Calculated properties

## orthorhombic CoOsSi4 in Cmce, no. 64
PBE results
average volume per atom: 13.8 Å^3/atom

## rhombohedral Li5AuCl6 in R3, no. 146
PET-OMat-S (machine-learned potential) results
average volume per atom: 21.9 Å^3/atom

## monoclinic V6LiO15 in Cm, no. 8
PBE+U results
average volume per atom: 12.8 Å^3/atom

## orthorhombic NiCo2Rh in Pmm2, no. 25, +2.4% axial strain in the [010] direction
PBE results
average volume per atom: 12.0 Å^3/atom

## rhombohedral Al9Co3Sc in R32, no. 155
PBE results
average volume per atom: 15.7 Å^3/atom

## hexagonal Mn2SeTe in P-6m2, no. 187
r2SCAN results
average volume per atom: 22.0 Å^3/atom

## trigonal Mg4Hg2Se3Te3 in P3m1, no. 156
PBEsol results
average volume per atom: 30.3 Å^3/atom

## Ba4HfV3O12 in Cmmm
PBE+U results
average volume per atom: 13.4 Å^3/atom

## hexagonal Al3Zr2Sc2 in P6/mmm, no. 191
PBEsol results
average volume per atom: 19.5 Å^3/atom

## monoclinic PtMnS4 in P2/m, no. 10
rev-vdW-DF2 results
average volume per atom: 17.8 Å^3/atom

## trigonal ReMoS2Se2 in P3m1, no. 156
PBE+D3(BJ) results
average volume per atom: 18.1 Å^3/atom

## cubic SnAg2Cu in Fm-3m, no. 225
PBEsol results
average volume per atom: 17.0 Å^3/atom

## orthorhombic MoW2NbC4 in Cmm2, no. 35
MACE-MPA-0 (machine-learned potential) results
average volume per atom: 10.6 Å^3/atom

## triclinic BaGe2O5 in P-1, no. 2
SevenNet-0 (machine-learned potential) results
average volume per atom: 13.2 Å^3/atom

## rhombohedral PbCsF3
TPSS results
average volume per atom: 22.9 Å^3/atom
expt.: volume 21.84 Å³/atom (diffraction)

## rhombohedral Ba2PCl in R-3m, no. 166, +0.8% axial strain in the [11-20] direction
PET-OMat-S (machine-learned potential) results
average volume per atom: 36.5 Å^3/atom
expt.: unstrained Ba2PCl (R-3m): volume 35.15 Å³/atom (diffraction)